DFT results

Within r²SCAN, Fe2Ni (Cmcm) is found to have a bulk modulus K of 185 GPa. When Fe2Ni (alloy, Fm-3m) is measured, the bulk modulus is 101.6 GPa (298 K, adiabatic).
Within r²SCAN, Sr3In2O6 (I4/mmm) is found to have a bulk modulus K of 106 GPa.
Within r2SCAN+rVV10, PbLa2O2 (I4/mmm) is found to have a bulk modulus K of 57 GPa.
InN (F-43m) was studied in r²SCAN, where its bulk modulus K equals 139 GPa. Experimentally, InN (wurtzite, P63mc) has a bulk modulus of 125.5 GPa (X-ray diffraction).
C12F12 (P63/m) was studied in r2SCAN+rVV10, where its bulk modulus K equals 14 GPa.
ZrSb (P63/mmc) was studied in r²SCAN, where its bulk modulus K equals 98 GPa.
Within r²SCAN, Sc2GeS (R-3m) is found to have a bulk modulus K of 85 GPa.
Within r²SCAN, Sc4Al3C6 (P63/mmc) is found to have a bulk modulus K of 168 GPa.
Within r2SCAN+D4, LiC6O5N2H5 (P21/m) is found to have a bulk modulus K of 28 GPa.
NiGe (P4/nmm) was studied in r²SCAN, where its bulk modulus K equals 150 GPa.
Within r²SCAN, Zr6FeBi2 (P-62m) is found to have a bulk modulus K of 104 GPa.
Within r²SCAN, Sr3Ru4O12 (I4/mmm) is found to have a bulk modulus K of 174 GPa.
Zr27AsTe26 (P-6m2) was studied in r²SCAN, where its bulk modulus K equals 101 GPa.
K2SiAs2 (Ibam) was studied in r²SCAN, where its bulk modulus K equals 24 GPa.
orthorhombic copper germanate (Pmma) was studied in r2SCAN+U+rVV10, where its bulk modulus K equals 66 GPa. Experimentally, it has a bulk modulus of 39.5 GPa (orthorhombic, hydrostatic pressure medium, high-pressure X-ray diffraction).
LaMgPd2Al (P4/nmm) was studied in r²SCAN, where its bulk modulus K equals 82 GPa.
Within r2SCAN+rVV10, KLuO2 (R-3m) is found to have a bulk modulus K of 100 GPa.
BaMnTeO6 (P312) was studied in r2SCAN+U+rVV10, where its bulk modulus K equals 107 GPa.
Within r²SCAN, HfZr5C5 (C2/m) is found to have a bulk modulus K of 204 GPa.
Within r²SCAN, sodium gallate (NaGaO2) (Pbca) is found to have a bulk modulus K of 76 GPa.
Ti6HgBi (Pm-3) was studied in r²SCAN, where its bulk modulus K equals 108 GPa.
Within r²SCAN, MoCoP2 (P63/mmc) is found to have a bulk modulus K of 220 GPa.
Cu15Al4Sn (P4/mmm) was studied in r²SCAN, where its bulk modulus K equals 146 GPa.
Within r²SCAN, Bi3TaO7 (P-1) is found to have a bulk modulus K of 84 GPa.
La4Rh7Bi6 (Im-3m) was studied in r²SCAN, where its bulk modulus K equals 104 GPa.
Li5Ni3Sn2O10 (P1) was studied in r2SCAN+U, where its bulk modulus K equals 125 GPa.
Within r²SCAN, ZrMn6AlSn5 (P-6m2) is found to have a bulk modulus K of 72 GPa.
Zr3S (Cmcm) was studied in r2SCAN+rVV10, where its bulk modulus K equals 126 GPa.
DyCuOSe (P4/nmm) was studied in r²SCAN, where its bulk modulus K equals 94 GPa.
Hf4CoAg (P4/mmm) was studied in r²SCAN, where its bulk modulus K equals 125 GPa.
ScPdZn (Cmcm) was studied in r²SCAN, where its bulk modulus K equals 114 GPa.
RbCu2In9 (P6/mmm) was studied in r2SCAN+rVV10, where its bulk modulus K equals 43 GPa.